Formula  Symmetry  Case  Functional  Remark  Result  measured
monoclinic ordered InTe0.25Se0.375S0.375  Pm, monoclinic  neutral point defect V_S (site 3 of 3), 32 atoms per supercell  r2SCAN+D3(BJ)  -  average nearest-neighbor outward relaxation at the defect site -0.222 Å; max. displacement of host atoms 0.583 Å  -
monoclinic Ba2Bi2O2Se3  C2/m, monoclinic  point defect Ge_Bi, substitution level 1/6  BEEF-vdW  doubtful: it includes the strain energy of another functional's geometry  ΔE_sub 0.76 eV  -
rock salt lead polonide  -  (001) face, 16.4 Å slab  r²SCAN  -  γ_surf 0.20 J m-2  -
hexagonal Ti6ZnBi  P-6m2, hexagonal  -  r²SCAN  doubtful: the average over energy may be far from the value at the Fermi level itself, and can even change the other way  DOS within ~0.4 eV of E_F 1.094 states/eV per atom  -
monoclinic Ir3Cu  C2/m, monoclinic  neutral point defect C_i, 36-atom cell, Ir-rich growth conditions  PBEsol  -  defect formation enthalpy ΔH_f 1.75 eV  -
orthorhombic Ti4Nb3Pd  Pmmm, orthorhombic  neutral point defect V_Pd, 32 atoms per supercell  r2SCAN+D3(BJ)  -  DOS within ~0.4 eV of E_F 1.428 states/eV per atom  -
hexagonal TiPtGa  P6_3/mmc, hexagonal  (11-20) face, 6.5 Å slab  r²SCAN  -  theoretical electronic band gap 0.00 eV  -
orthorhombic Ba2AgAu4Sb3  C222, orthorhombic  point defect Pt_Au (site 3 of 3), substitution level 1/12  MS-PBEl  doubtful: it includes the strain energy of another functional's geometry  ΔE_sub -0.35 eV  -
Co2PtNi2Al5  -  (101) film, about 8 Å thick (on the ordered crystal's own axes)  HSE06  -  net magnetization 0.38 Bohr magnetons per atom  -
rhombohedral Zr2GaN  R3m, rhombohedral  neutral point defect V_Ga, 28-atom cell, μ_i = μ_i(pure element)  r2SCAN-L  doubtful: it includes the strain energy of another functional's geometry  defect formation enthalpy ΔH_f 2.75 eV  -
triclinic ordered Mg0.5Cd0.5Te  P1, triclinic  point defect Ga_Cd (site 1 of 2), substitution level 1/8  AM05  doubtful: it includes the strain energy of another functional's geometry  ΔE_sub 0.71 eV  -
AgAlS2  P3m1  Pt substituting for Al, 1 in 9  HSE06  -  theoretical largest eigenvalue gap in the neighborhood of the Fermi level 1.864 eV; theoretical gap between the highest occupied and lowest unoccupied levels 0.000 eV; total spin magnetic moment of the cell 1 Bohr magnetons; largest local spin magnetic moment μ_spin 0.448 Bohr magnetons  AgAlS2 (I-42d): band gap = 3.19 eV (the energy of the direct band-edge exciton, at 300 K, by thermoreflectance spectroscopy, on a single crystal)
tetragonal Hf2Fe2Zn  P4/mbm, tetragonal  neutral point defect V_Hf, 30 atoms per supercell  PBEsol+DMFT  -  largest paramagnetic-state d-shell local moment at long times 2.522 Bohr magnetons; maximum instantaneous local moment of a d shell 2.731 Bohr magnetons  -
Hf2V3Pt  R-3m  Zn substituting for Pt, 1 in 4  TM  -  DOS within ~0.4 eV of E_F 0.941 states/eV per atom  -
Sn3Se4  -  point defect Bi_Sn (site 1 of 2) in a sheet, substitution level 1/12  LDA  doubtful: it includes the strain energy of another functional's geometry  ΔE_sub 0.31 eV  -
Ti3Fe2Al  P4/mmm  neutral Ti-on-Al antisite, 24-atom cell  r²SCAN  -  average nearest-neighbor outward relaxation at the defect site -0.008 Å; max. displacement of host atoms 0.044 Å  -
rhombohedral ordered In0.5Ga0.5F3  R-3, rhombohedral  (11-20) face, 7.8 Å slab  LDA  doubtful: it includes the strain energy of another functional's geometry  γ_surf 0.91 J m-2  -
hexagonal Co12Cu3Pd  P-6m2, hexagonal  -  PET-OMat-S (machine-learned potential)  -  bulk modulus K 174 GPa  -
orthorhombic Ti3Ru3Ni2Al2  Amm2, orthorhombic  (010) face, 8.3 Å slab  WC  -  DOS within ~0.2 eV of E_F 0.714 states/eV per atom  -
rhombohedral CrSn4Se8  R-3m, rhombohedral  neutral point defect B_i, 26 atoms per supercell  HSE06  -  total spin magnetic moment of the cell 6.62 Bohr magnetons; largest local spin magnetic moment μ_spin 3.339 Bohr magnetons  -
Ba2Au4ZnGa3  C222  Pb substituting for Ga (4-fold site), 1 in 9  r²SCAN  -  lattice parameter along the a axis 6.689 Å; lattice parameter b 6.696 Å; cell parameter along the c axis 10.38 Å; doped-site bond distance d_avg, averaged over the 4 nearest neighbours 2.881 Å; relative change in volume per atom 1.929 %  -
rhombohedral discandium carbide  R-3m, rhombohedral  -  PBEsol  -  E_form -0.50 eV/atom  -
monoclinic Mn2Pt2Ni7  C2/m, monoclinic  -  r²SCAN  -  theoretical electronic band gap 0.00 eV  -
tetragonal CsCuF3  I4/mcm, tetragonal  neutral point defect H_i, 30-atom cell, μ_i = μ_i(pure element)  HSE06  doubtful: it includes the strain energy of another functional's geometry  defect formation enthalpy ΔH_f -0.35 eV  -